compound & symmetry & system & theory & remark & result & observed \\
\hline
CdZnW2O8 & No. 3 & (001)-plane biaxial strain: -3% & PBE0@PBE & - & calculated smallest direct gap 5.368 eV & - \\
TaNb4N5 & R-3m & at 4 GPa & r²SCAN+rVV10 & - & density of states within about 0.2 eV of the Fermi energy 0.463 states/eV per atom & - \\
Y6ScAlN8 & No. 10 & +0.5% uniaxial strain parallel to [100] & GGA-PBEsol & doubtful: the gap is so narrow that the bands may be crossed or inverted & calculated E_g 0.09 eV & - \\
RuCo3Ge2Si2 & No. 8 & - & GGA-PBEsol & - & formation enthalpy -0.38 eV per atom & - \\
Cd4SSeTe2 & P3m1 & P3m1 order with 30% unlike pairs & SevenNet-l3i5 (machine-learned potential) & - & formation enthalpy -0.52 eV per atom & - \\
CaZn3O4 & No. 160 & -3.6% uniaxial strain parallel to [11-20] & GGA-PBEsol & - & electron band mass 0.25 m_0 & - \\
RbPbF3 & No. 221 & external pressure of 2 GPa & LDA & - & unit cell dimension a 4.635 angstrom; calculated density 5.831 g/cm3; mean nearest-neighbour distance 2.509 angstrom; average nearest-neighbor distance at the 2-coordinate F site 2.317 angstrom & - \\
alpha-CsCl & No. 221 & - & GW (G0W0 from PBE) & - & calculated E_g 7.48 eV & band gap = 8.2 eV \\
TaSiCSn & No. 25 & -1.5% uniaxial strain parallel to [001] & GGA-PBEsol & - & density of states within about 0.2 eV of the Fermi energy 0.651 states/eV per atom & - \\
HfSiC2 & No. 160 & - & GW (G0W0 from PBE) & - & calculated smallest direct gap 1.682 eV & - \\
W4SeS7 & Cm & - & GFN1-xTB (tight binding) & - & mean atomic volume 17.3 Å^3/atom & - \\
tetragonal BaTiO3 & P4mm & -1.5% biaxial strain in the (001) plane & PET-OMAD-S (machine-learned potential) & without LO-TO splitting & top zone-centre optical mode 554 cm-1 & unstrained BaTiO3 (P4mm): highest zone-centre phonon = 515 cm⁻¹ (single crystal, Raman) \\
fcc In & - & - & GGA-PBE & - & mean atomic volume 27.8 Å^3/atom & In (I4/mmm): volume = 26.02 Å³/atom (diffraction) \\
MnTiO3 & R3c & -3% biaxial strain in the (0001) plane & r²SCAN & - & unit cell dimension a 5.019 angstrom; unit-cell parameter c 14.22 angstrom; calculated density 4.841 g/cm3; mean nearest-neighbour distance 1.897 angstrom; minimum distance from Ti to its nearest neighbors 1.860 angstrom; distance from Ti to its farthest first-shell neighbor 1.860 angstrom & unstrained MnTiO3 (LiNbO3 structure (MnTiO3-II), R3c): density = 4.68 g/cm³; unstrained MnTiO3 (R3c): a = 5.205, c = 13.7 Å \\
Co6HfZr2Si6 & No. 12 & - & r²SCAN & - & unit cell dimension a 14.21 angstrom; b-axis length 5.251 angstrom; unit-cell parameter c 5.460 angstrom; calculated density 7.407 g/cm3; mean nearest-neighbour distance 2.350 angstrom; ∠(a, c) of the conventional cell 103.6 ° & - \\
Al4PAs3 & No. 7 & at the lattice parameters of Ga4PAs3 & LDA & - & calculated smallest direct gap 1.301 eV & - \\
Fe2Ta4S5Se5 & Cm & spins alternating (001) planes & LDA & - & density of states within about 0.4 eV of the Fermi energy 0.429 states/eV per atom; maximum site-projected spin moment 0.001 Bohr magnetons & - \\
Mo2Ti3N5 & No. 71 & - & GGA-PBEsol & - & calculated density 7.052 g/cm3; mean nearest-neighbour distance 2.086 angstrom; unit cell dimension a 2.976 angstrom; b-axis length 4.200 angstrom; unit-cell parameter c 15.28 angstrom; average nearest-neighbor distance at the 6-coordinate Mo site 2.140 angstrom & - \\
InAl3N4 & No. 156 & (0001)-plane biaxial strain: -1.5% & HSE06@PBE & - & calculated E_g 2.48 eV & - \\
cinnabar HgTe & P3121 & at 3 GPa & GGA-PBEsol & - & unit cell dimension a 4.368 angstrom; unit-cell parameter c 10.02 angstrom; calculated density 9.880 g/cm3; mean nearest-neighbour distance 2.737 angstrom; minimum distance from Hg to its nearest neighbors 2.737 angstrom; distance from Hg to its farthest first-shell neighbor 3.009 angstrom & HgTe (zincblende, F-43m) at ambient pressure: density = 8.2 g/cm³ \\
InGa4AlN6 & Cm & - & GGA-PBE & - & calculated smallest direct gap 1.350 eV & - \\
Lu2Sc2Si3 & No. 187 & external pressure of 4 GPa & GGA-PBEsol & - & volume change -5.145 % & - \\
Li4VO4 & No. 82 & - & GGA-PBE & - & calculated E_g 0.00 eV & - \\
HfTiSi2 & Cmmm & - & RPBE & doubtful & density of states within about 0.2 eV of the Fermi energy 0.464 states/eV per atom & - \\
CoBr2 & No. 164 & - & GGA-PBE & - & maximum site-projected spin moment 2.470 Bohr magnetons & ordered moment = 2.8 μB (for Co, neutron diffraction) \\
SnNbS4 & No. 156 & - & r²SCAN+D3(BJ) & - & density of states within about 0.2 eV of the Fermi energy 0.375 states/eV per atom & - \\
CuGaSe2 & P63/mmc & +3% biaxial strain in the (0001) plane & GGA-PBE & - & calculated E_g 0.00 eV & unstrained CuGaSe2 (chalcopyrite, I-42d): band gap = 1.7 eV \\
GaIn3O6 & No. 8 & +2.4% equibiaxial strain in (001), other strain components zero & PET-OMAD-S (machine-learned potential) & - & E(ε) − E(0) 13.64 meV atom⁻¹; average in-plane stress (tensile positive) 6.823 GPa & - \\
RuO4 & C2/c & at 4 GPa & r²SCAN+D3(BJ) & - & distance from O to its farthest first-shell neighbor 1.686 angstrom; volume change -13.48 % & - \\
PtSe2 & - & sheet, +1% uniaxial strain in its plane, at right angles to a shortest lattice vector, other dimensions held & PET-OMAD-S (machine-learned potential) & without LO-TO splitting & top zone-centre optical mode 236 cm-1 & - \\
Cu2NiSn & Amm2 & -1% biaxial strain in the (001) plane & GGA-PBEsol & - & unit cell dimension a 4.210 angstrom; b-axis length 5.376 angstrom; unit-cell parameter c 9.321 angstrom; calculated density 9.588 g/cm3; mean nearest-neighbour distance 2.561 angstrom; minimum distance from Cu to its nearest neighbors 2.505 angstrom & - \\
Sr2RuSnO6 & P4/mbm & - & TPSS & - & density of states within about 0.4 eV of the Fermi energy 0.218 states/eV per atom; spin polarization P close to the Fermi level -52.62 %; maximum site-projected spin moment 1.399 Bohr magnetons & - \\